DFT (PBE) run on strontium calcium ruthenium oxide SrCaRuO₄ (I4mm) finished: average DOS within approximately ±0.2 eV of the Fermi level = 0.461 states/eV per atom
GFN1-xTB (tight binding) run on MoSSe (P6̄m2), ordered, space group P6̄m2, 30% unlike pairs (remark: doubtful: it relaxed to a cell whose proportions differ from the given one's by over 8%) finished: E_rel (reference: P6̄m2 ordering, 35% unlike pairs) = -5.986 meV atom⁻¹
rev-vdW-DF2 run on GeSi₂C₃ (P3m1) finished: ΔH_f = 0.5 eV per atom
GFN1-xTB (tight binding) run on Mo3SnS5Se3 (P3m1), -2% uniaxial strain along [11-20] (remark: doubtful: it relaxed to a cell whose proportions differ from the given one's by over 8%) finished: energy relative to the unstrained structure = 3.111 meV atom⁻¹, uniaxial stress (tension positive) = -3.041 GPa
B3LYP run on lanthanum scandate (P3m1), at 4.5 gigapascals finished: calculated VBM–CBM gap = 5.5 eV [observed: LaScO3 (Pnma) at ambient pressure: band gap = 6.0 eV (onset of optical conductivity)]
r2SCAN+rVV10 run on D022-TiGa₃ (I4/mmm), using the TiAl₃ cell parameters finished: calculated VBM–CBM gap = 0.0 eV [observed: unstrained TiGa3 (tetragonal, I4/mmm): band gap = 0 eV (a metal, no gap)]
RPBE run on tantalum vanadium oxide TaVO₄ (P2₁/c) finished: magnetic moment per atom = 0.3 μB per atom
DFT (PBEsol) run on MnPtAgAl intermetallic (F4̄3m) finished: ΔH_f = -0.3 eV per atom
PBE+D3(BJ) run on lanthanum tritelluride (Cmcm) finished: average DOS within approximately ±0.2 eV of the Fermi level = 0.247 states/eV per atom
DFT (PBEsol) run on tantalum vanadium molybdenum oxide TaVMoO₈ (Cm), biaxial ε_∥ = -1.5%, (010) plane finished: longest Ta bond length in the first coordination shell = 2.058 angstrom, (010) out-of-plane strain = 0.823 %
DFT (r2SCAN) run on HfSiC2 (P3m1) finished: cell volume per atom = 13 Å^3/atom
HSE03 run on tin germanide SnGe (P3m1), biaxial ε_∥ = +2%, (0001) plane finished: calculated VBM–CBM gap = 0.0 eV
LAK run on hafnium zirconium oxide HfZr₃O₈ (C222) (remark: doubtful: it includes the strain energy of another functional's geometry) finished: ΔH_f = -3.8 eV per atom
MACE-MPA-0+D3(BJ) (machine-learned potential) run on yttrium chromite (Pnma), biaxial ε_∥ = -2%, (100) plane (remark: not the ground state) finished: energy relative to the unstrained structure = 8.596 meV atom⁻¹, mean in-plane stress (negative in compression) = -6.265 GPa
DFT (PBE) run on indium aluminum oxide InAl₃O₆ (Pm) finished: average electron effective mass = 0.33 mₑ
MACE-MPA-0 (machine-learned potential) run on HfTi2MoN4 (P4/mmm) finished: Hill shear modulus = 102.2 GPa, E_VRH = 270.5 GPa, c11 = 439.7 GPa, c12 = 243.4 GPa, c13 = 134.7 GPa, c33 = 403.4 GPa
DFT (PBE) run on scandium iridium silicide ScIrSi₃ (I4mm), uniaxial strain ∥ [110]: +4.5% finished: cell volume per atom = 17 Å^3/atom
DFT (PBEsol) run on cesium gallium tantalum chloride Cs₄GaTaCl₁₂ (R3̄m) (remark: doubtful) finished: average electron effective mass = 2.67 mₑ
DFT (LDA) run on W₄S₅Te₃ (P3m1) (remark: doubtful: it includes the strain energy of another functional's geometry) finished: ΔH_f = -0.6 eV per atom
HSE06@PBE run on Al₂PAs (R3m), +1% (0001) biaxial strain, out-of-plane dimension fixed finished: calculated VBM–CBM gap = 2.1 eV
SevenNet-0 (machine-learned potential) run on L10 FeNi (P4/mmm) finished: cell volume per atom = 11 Å^3/atom [observed: volume = 11.49 Å³/atom (diffraction)]
PBEsol+D3(BJ) run on In₂GaP₂As (P3m1) finished: ΔH_f = -0.2 eV per atom
PET-OMat-S (machine-learned potential) run on ScGe₂SbSe₅, ultrathin sheet, ε_biax = -3% in plane finished: energy relative to the unstrained structure = 12.04 meV atom⁻¹, average in-plane stress (tensile positive) = -4.482 N/m
SevenNet-0+D3(BJ) (machine-learned potential) run on Ru2SnSeS2 (Pc) finished: Hill shear modulus = 25.53 GPa, E_VRH = 71.02 GPa
rVV10 run on CoBN2 (P-6m2), on the lattice of FeBN2 finished: mean nearest-neighbor separation = 1.632 angstrom, ⟨d_NN⟩ (Co site, 3-fold coordination) = 1.632 angstrom
GFN1-xTB (tight binding) run on Si3GeSn2 (Imm2), +3% uniaxial strain along [010], other dimensions held finished: energy relative to the unstrained structure = 7.911 meV atom⁻¹, uniaxial stress (tension positive) = 3.161 GPa
DFT (r2SCAN) run on strontium zirconium titanium oxide Sr₄ZrTi₃O₁₂ (Pmmm), at 2 gigapascals finished: hole conductivity effective mass (directional harmonic mean) = 1.286 mₑ
PET-OMAD-S (machine-learned potential) run on potassium tetrachloroplatinate(II) (P4/mmm) finished: frequency of the lowest Γ-point optical mode (negative values denote imaginary frequencies) = 82.33 1/cm
DFT (PBE) run on yttrium gallium aluminum oxide YGaAl₂O₆ (R32) finished: average electron effective mass = 0.36 mₑ
DFT (LDA) run on hafnium molybdenum nitride HfMo₂N₃ (P6₃/mmc) finished: average DOS within approximately ±0.4 eV of the Fermi level = 0.348 states/eV per atom
hybrid DFT (HSE06) run on InGe₂SbS₅, ultrathin sheet finished: calculated minimum vertical band gap = 1.225 eV
DFT (PBEsol) run on Zr₂SSe₃, ultrathin sheet finished: mean nearest-neighbor separation = 2.601 angstrom, thickness excluding van der Waals radii = 3.369 angstrom, lattice parameter a = 3.617 angstrom, unit-cell parameter b = 6.263 angstrom, ⟨d_NN⟩ (Zr site, 6-fold coordination) = 2.666 angstrom